crystal & space group & system & observed & functional & remark & result \\
\hline
Bi1 Ge1 Sb3 Te7 & P3m1, #156 & - & - & rVV10 & - & formation energy -0.14 eV/atom \\
Ag1 Cl5 Na4 & Immm, #71 & - & - & DFT (PBE) & - & computed band gap 2.68 eV \\
cubic ThO2 & - & -2% biaxial strain in the (001) plane & unstrained ThO2 (Fm-3m): static permittivity 18.9 (298 K, at 300 kHz) & DFT (PBEsol) & - & static dielectric constant 18.3 \\
Ir1 O1 Te1 & P3m1, #156 & - & - & DFT (PBE) & - & volume 17.9 Å³/atom \\
rock-salt InSb & Fm-3m & - & InSb (F-43m): volume 33.85 Å³/atom (diffraction) & DFT-LDA & - & volume 27.0 Å³/atom \\
Al1 Li2 Rh1 & F-43m, #216 & +3.6% uniaxial strain along [110], other dimensions held & - & SCAN & - & density of states within about 0.2 eV of the Fermi level 0.322 states/eV per atom; mean Fermi velocity 7.908 10⁵ m/s \\
SnCuPF & P4/mmm & - & - & DFT (PBE) & - & volume 17.9 Å³/atom \\
Si1 Ta1 & P6_3/mmc, #194 & at 1.5 GPa & - & MACE-MPA-0 (machine-learned potential) & without LO-TO splitting & highest zone-center phonon frequency 444 cm-1 \\
Ba2SrO3 & P-3m1 & - & - & SevenNet-l3i5 (machine-learned potential) & - & bulk modulus 73 GPa \\
rutile-type CaBr2 & - & +2% uniaxial strain along [110] & - & HSE06@PBE & - & computed smallest direct gap 5.787 eV \\
epsilon-Ag2V4O11 & - & +3% uniaxial strain along [001] & - & DFT (PBE) & - & energy relative to the unstrained cell 1.446 meV/atom; uniaxial stress, positive in tension 1.328 GPa \\
F1 H2 La1 & P6/mmm, #191 & -2% uniaxial strain along [11-20] & - & MS2 & - & computed band gap 2.87 eV \\
Cd1 Lu1 V1 & I4mm, #107 & - & - & DFT (PBEsol) & not the ground state & density 9.099 g/cm³; mean distance to the nearest neighbour 2.938 Å; lattice constant a 3.562 Å; lattice constant c 9.735 Å; mean distance from the Lu site to its 12 nearest neighbours 3.149 Å \\
C1 Ge2 Sn1 Ta2 & I-4m2, #119 & - & - & RPBE & - & volume 22.7 Å³/atom \\
Co1 Ni1 Pt2 & I-4m2, #119 & on the lattice of Fe2CoNi & - & DFT (PBEsol) & - & computed band gap 0.00 eV \\
TiS2 & - & sheet & - & DFT (PBEsol) & - & work function 5.91 eV \\